First-principles data

## Rb<sub>2</sub>VRh<sub>3</sub>As<sub>4</sub> (rubidium vanadium rhodium arsenide) (space group P4<sub>2</sub>/mcm)
r2SCAN+rVV10 results
largest atomic moment: 1.43 μB
magnetisation: 0.00 T
size of the spin polarisation at Fermi level: 0.0 %
lead of parallel spins over the best other order: -16 meV per magnetic atom

## NiCrBr<sub>4</sub> (nickel chromium bromide) (space group Pc)
r2SCAN+U+rVV10 results
spin polarisation of a current along its best direction: 0.0 %
largest altermagnetic splitting: 0.00 eV
mean altermagnetic splitting: 0.000 eV
lead of the best altermagnetic order over the best other: -0.5 meV per magnetic atom

## CsZnPO4 (space group P-3)
r2SCAN results
density: 4.19 g/cm³
energy above competing phases: 12 meV/atom
cohesive energy: 4.72 eV/atom

## V<sub>5</sub>B<sub>2</sub>Sb (space group I4/mcm)
r2SCAN results
formation energy: -0.51 eV/atom

## RuV2O6 (space group P42/mnm)
r2SCAN results
energy above competing phases: 14 meV/atom

## hexagonal antiperovskite Ba<sub>3</sub>BiN
r2SCAN results
formation energy: -1.04 eV/atom

## trirutile-type magnesium tantalate
r2SCAN results
volume: 11.4 Å³/atom
measured: volume 11.38 Å³/atom (diffraction)

## intermetallic PdCuSn (space group F-43m)
r2SCAN results
volume: 18.6 Å³/atom

## TaNbC<sub>2</sub> (tantalum niobium carbide) (space group R-3m)
PBE results
volume: 11.2 Å³/atom

## SrCaCdP<sub>2</sub> (strontium calcium cadmium phosphide) (space group Cmc2<sub>1</sub>)
HSEsol results
volume: 24.3 Å³/atom

## sodium ferrate(V) (space group I-42m)
r2SCAN+U results
volume: 13.7 Å³/atom

## Heusler Pd<sub>2</sub>ZrAl (space group Fm-3m)
r2SCAN results
mismatch between the filled Pd d states and copper's: 0.55 eV